DFT results

molybdenum trioxide-II, +0.5% uniaxial strain along [010] / HSE06@PBE / calculated band-gap energy 3.30 eV; vs experimental value: unstrained MoO3 (orthorhombic alpha-MoO3, Pnma): band gap 3.2 eV
GeSi11 (Pmm2, #25), +3% uniaxial strain along [010], other dimensions held / HSE06 / calculated band-gap energy 0.96 eV